[r2SCAN meta-GGA] L10 FeNi [P4/mmm, no. 123]: net magnetic moment μ = 1.73 μB/atom [measured: Fe0.5Ni0.5 (alloy, Fm-3m): saturation moment per atom = 1.69 μB (experimental value quoted from Swartzendruber et al.)]
[PBE+D3(BJ)] Sn₄VS₁₀ [C2/m, no. 12]: net magnetic moment μ = 0.07 μB/atom
[DFT (PBE)] AlCo [R3̄m, no. 166]: net magnetic moment μ = 0.34 μB/atom
[DFT (PBEsol)] CoCuO4 [Cmmm]: net magnetic moment μ = 0.32 μB/atom
[DFT (PBE)] MoMnO₄ [P2/c, no. 13] (remark: not the ground state): net magnetic moment μ = 0.46 μB/atom
[PBE+D3(BJ)] VInSe₄ [P2/m, no. 10], isolated sheet, 1 layer: net magnetic moment μ = 0.08 μB/atom
[DFT (PBE)] LaMn2Si2 [I4/mmm], (101) surface, 7.5 Å film: net magnetic moment μ = 0.92 μB/atom
[PBE+rVV10L] α-Fe (111), 8.9 Å film: net magnetic moment μ = 2.34 μB/atom
[WC] MnSnGe [P4/nmm], (100) surface, 6.5 Å film (remark: not the ground state): net magnetic moment μ = 0.89 μB/atom
[DFT (PBE)] Cr₃Te₂Se (112̄0) [P6̄m2, no. 187], 7.6 Å film: net magnetic moment μ = 2.00 μB/atom
[PBE+U] VTiO₄ (100) [Pmn2₁, no. 31], 5.6 Å film: net magnetic moment μ = 0.17 μB/atom
[DFT (PBE)] Co₂B [I4/mcm, no. 140]: net magnetic moment μ = 0.68 μB/atom [measured: saturation moment per atom = 0.507 μB (Al2Cu type, bulk magnetic measurements)]
[r2SCAN+rVV10] Ni₂MnSi, (110) slab, about 8 Å thick, with Fe for the outermost Mn: net magnetic moment μ = 1.07 μB/atom
[PBE+D3(BJ)] LaCeTe₆ [Amm2, no. 38], isolated sheet, 1 layer: net magnetic moment μ = 0.05 μB/atom
[DFT-LDA] Al₄Ni₃Co [Im3̄m, no. 229]: net magnetic moment μ = 0.00 μB/atom
[PBE+D3(BJ)] VHf₂S₄Se₂ [Cm, no. 8], isolated sheet, 1 layer: net magnetic moment μ = 0.12 μB/atom
[DFT (PBE)] NiCu (110) [P4/mmm, no. 123], 3.5 Å film: net magnetic moment μ = 0.33 μB/atom
[DFT (PBEsol)] CuAl2-type Fe₂B: net magnetic moment μ = 1.12 μB/atom [measured: saturation moment per atom = 1.28 μB (Al2Cu type, bulk magnetic measurements)]
[MS2] Hg₃Ru₉BC₂ [P3̄m1, no. 164]: net magnetic moment μ = 0.37 μB/atom
[revTPSS] Sn₂CoCdO₆ [R3, no. 146]: net magnetic moment μ = 0.30 μB/atom
[DFT (PBEsol)] GaMo₄S₈ [F4̄3m, no. 216]: net magnetic moment μ = 0.04 μB/atom
[DFT (PBEsol)] Cr₂VO₆ (001) [P4₂/mnm, no. 136], 17.1 Å film: net magnetic moment μ = 0.56 μB/atom
[DFT-LDA] PtSi, (010) slab, about 7 Å thick, with Co for the outermost Pt: net magnetic moment μ = 0.00 μB/atom
[DFT (PBEsol)] Al₂LaCeSi₂ (010) [Imm2, no. 44], 4.3 Å film: net magnetic moment μ = 0.24 μB/atom